Simulation summary

Ag2Sn2Sr [Pmmn] was studied in PBEsol, where its V/N equals 24.7 Å³/atom. In experiments on Ag2Sn2Sr (I4/mmm), the volume is 25.58 Å³/atom (diffraction).